We ran DFT (PBEsol) on ordered GaP₀.₂As₀.₄Sb₀.₄ in Imm2, #44 (in the unit cell of In₅PAs₂Sb₂) (remark: without LO-TO splitting) and found that its ω_max(Γ) is 251 cm^-1.
When Ge₂Si₃C₂ in R3m, #160 is calculated with MACE-MPA-0 (machine-learned potential) (remark: without LO-TO splitting), the ω_max(Γ) is 678 cm^-1.
We ran CHGNet 0.3.0 (machine-learned potential) on Co₄Ca₂B₄ON in Cmmm, #65 (+2.4% uniaxial deformation along [100]) (remark: without LO-TO splitting) and found that its ω_max(Γ) is 1120 cm^-1.
We ran DFT (PBEsol) on ZrSc₂Mg₂ in I4/mmm, #139 (remark: without LO-TO splitting) and found that its ω_max(Γ) is 248 cm^-1.
We ran DFT (PBEsol) on CuTa₃ in P4/mmm, #123 (remark: without LO-TO splitting) and found that its ω_max(Γ) is 181 cm^-1.
When Ba2AlAsO6 in Fm-3m is calculated with DFT (r2SCAN) (remark: without LO-TO splitting), the ω_max(Γ) is 670 cm^-1.
When ZrS₂Br₂ in C2/m, #12 is calculated with rVV10 (remark: without LO-TO splitting), the ω_max(Γ) is 516 cm^-1.
We ran PBEsol+D4 on Ca₃SeC₃ in Cmmm, #65 (+1.5% uniaxial deformation along [010], cell otherwise fixed) (remark: without LO-TO splitting) and found that its ω_max(Γ) is 1660 cm^-1.
We ran DFT (r2SCAN) on Ba2IrO4 in I4/mmm (+1% biaxial strain in the (110) plane) (remark: without LO-TO splitting) and found that its ω_max(Γ) is 546 cm^-1.
When Nb2Fe in I4/mcm is calculated with DFT-LDA (remark: without LO-TO splitting), the ω_max(Γ) is 305 cm^-1.
We ran MACE-MPA-0 (machine-learned potential) on Al₃AuSc₂ in Pmm2, #25 (remark: without LO-TO splitting) and found that its ω_max(Γ) is 357 cm^-1.
We ran DFT (PBEsol) on ZnIr₂V in P4/mmm, #123 (-1% (001) biaxial strain) (remark: without LO-TO splitting) and found that its ω_max(Γ) is 290 cm^-1.
We ran DFT (r2SCAN) on ordered Ba₀.₅Ca₀.₅BiO₂I in Amm2, #38 (+2% (001) biaxial strain) (remark: without LO-TO splitting) and found that its ω_max(Γ) is 519 cm^-1.
We ran DFT (PBEsol) on wurtzite BN ([112̄0]–[11̄00] shear strain: +2.25%) (remark: without LO-TO splitting) and found that its ω_max(Γ) is 1118 cm^-1. Experimentally, unstrained BN (hexagonal layered (h-BN), P63/mmc) has a highest zone-centre phonon of 1365 cm⁻¹ (powder, Raman spectroscopy).
When SnTi₂ in P6₃/mmc, #194 (+1.5% (0001) biaxial strain) is calculated with DFT (PBEsol) (remark: without LO-TO splitting), the ω_max(Γ) is 292 cm^-1.
We ran PET-OMat-S (machine-learned potential) on Sn₂Ru in I4/mcm, #140 (+1.6% (100) biaxial strain) (remark: without LO-TO splitting) and found that its ω_max(Γ) is 203 cm^-1.
When InCd₂CuSe₄ in Cm, #8 ((010) biaxial strain, ε∥ = +2%, ε⊥ = 0) is calculated with SevenNet-0 (machine-learned potential) (remark: without LO-TO splitting), the ω_max(Γ) is 175 cm^-1.
When Al₄NAs₃ in Amm2, #38 (+3% (010) biaxial strain) is calculated with GFN1-xTB (tight binding) (remark: doubtful: it relaxed to a cell whose proportions differ from the given one's by over 8%; without LO-TO splitting), the ω_max(Γ) is 451 cm^-1.
We ran DFT (PBEsol) on ZnCu₂GeTe₄ in I4̄2m, #121 (-0.75% uniaxial deformation along [100]) (remark: without LO-TO splitting) and found that its ω_max(Γ) is 221 cm^-1.
We ran MACE-MPA-0 (machine-learned potential) on ScPbIO6 in P312 (remark: without LO-TO splitting) and found that its ω_max(Γ) is 663 cm^-1.
We ran DFT (r2SCAN) on Ga₂InSe₂ in Cm, #8 (in the unit cell of InGa₂Te₂) (remark: without LO-TO splitting) and found that its ω_max(Γ) is 163 cm^-1.
We ran r2SCAN+rVV10 on SiH₄ in C2/c, #15 (8 GPa) (remark: without LO-TO splitting) and found that its ω_max(Γ) is 2329 cm^-1.
We ran DFT (PBEsol) on Ir₃Ta in P6₃/mmc, #194 (remark: without LO-TO splitting) and found that its ω_max(Γ) is 213 cm^-1.
When HgAg₂GeS₃Se in Cm, #8 is calculated with DFT (r2SCAN) (remark: without LO-TO splitting), the ω_max(Γ) is 367 cm^-1.